- CdZnSeTe in Pmm2, -2% biaxial strain in the (001) plane: rev-vdW-DF2 calculated E_gap 0.32 eV
- CoNiSi₂ in Pmn2₁: LDA DOS near E_F (about ±0.2 eV) 0.313 states/eV per atom
- ordered W₀.₇₅Mo₀.₂₅O₃ in Pmm2: PBE (remark: doubtful: it includes the strain energy of another functional's geometry) formation energy -2.07 eV/atom
- MgO in Fm-3m: CHGNet 0.3.0 (machine-learned potential) Γ-point frequency of the computational cell's topmost phonon branch 528.8 1/cm
- ordered Ge₀.₂₅Si₀.₇₅ in R3m: PET-OMAD-S (machine-learned potential) volume 20.6 Å3/atom
- MnFeNi₆ in P4/mmm, -1.2% biaxial strain in the (001) plane: MEAM (force field) volume 11.1 Å3/atom
- PbAl2HfO6 in P-3m1: SevenNet-l3i5 (machine-learned potential) volume 12.5 Å3/atom
- Ti₃Ru₂Al₃ in Pmm2, +0.8% uniaxial strain along [100]: PBEsol DOS near E_F (about ±0.2 eV) 0.843 states/eV per atom, spin polarization near E_F -3.12 %, largest local magnetic moment (spin contribution) 0.183 Bohr magnetons
- TiGe₃O₈ in Immm, on the lattice of TiSi3O8: PBE average nearest-neighbor distance ⟨d_NN⟩ 1.833 Å, average of the 6 shortest interatomic distances from the Ge site 1.838 Å
- 2H-CuGaO₂ in P6₃/mmc: MACE-MPA-0 (machine-learned potential) volume 11.5 Å3/atom [measured: CuGaO2 (R-3m): volume = 11.32 Å³/atom (diffraction)]
- AgPbSn in Fmmm: LDA volume 23.7 Å3/atom
- BaWO₃ in Pm-3m: PBEsol Hill-averaged Poisson ratio 0.294, polycrystalline longitudinal sound velocity 6.022 km s⁻¹, speed of sound (shear waves, polycrystal) 3.251 km s⁻¹, Debye temperature (elastic) 459.1 K